Computed values

Crystal	Symmetry	System	experimental value	Method	Remark	Result
Ga2Al3P3As2	Imm2	-	-	DD-r²SCANH	-	calculated lowest direct bandgap 2.478 eV
BeZn3Se4	Pm	-	-	DSH	-	calculated lowest direct bandgap 3.504 eV
tetragonal zircon bismuth vanadium tetraoxide	-	+1.6% (001) biaxial strain	-	HSE06	-	calculated lowest direct bandgap 3.916 eV
BSe (boron monoselenide)	R-3m, rhombohedral	at the lattice parameters of BS	-	HSE06+D3(BJ)	doubtful: a control may not isolate what it is meant to, or may not be quite as described	calculated lowest direct bandgap 4.440 eV
ordered Ge₂.₅Si₀.₅N₄	F-43m, cubic	-	-	HSE12s	-	calculated lowest direct bandgap 3.442 eV
O6 Sc1 Y3	R-3, rhombohedral	[11-20] axis strained uniaxially by -2%	-	HSE06	-	calculated lowest direct bandgap 6.176 eV
ordered CdSe₀.₂Te₀.₈	I-4, tetragonal	-	CdSe0.2Te0.8 (alloy, F-43m): band gap = 1.43 eV (photoluminescence)	GW (G0W0@r²SCAN)	-	calculated lowest direct bandgap 1.524 eV
2H-SnS2	P-3m1	+1.5% shear strain between [0001] and [11-20]	unstrained SnS2 (P-3m1): smallest direct gap = 2.88 eV (optical measurement)	HSE06+D3	-	calculated lowest direct bandgap 2.813 eV; strain energy 0.097 meV per atom; shear stress component 0.085 GPa
ordered Rb₀.₅Cs₂.₅P	P3m1, trigonal	-	-	r²SCAN	doubtful: the gap is so narrow that the bands may be crossed or inverted	calculated lowest direct bandgap 0.374 eV
KNa2Au3P2	R-3m	-	-	HSE06	-	calculated lowest direct bandgap 1.213 eV
As1 Cs1 K1 Na1	P-3m1, trigonal	at the lattice parameters of CsKNaP	-	HSE06	-	calculated lowest direct bandgap 0.668 eV
Y3AlN4	R-3m	on the lattice of Sc3AlN4	-	HSE06	-	calculated lowest direct bandgap 1.526 eV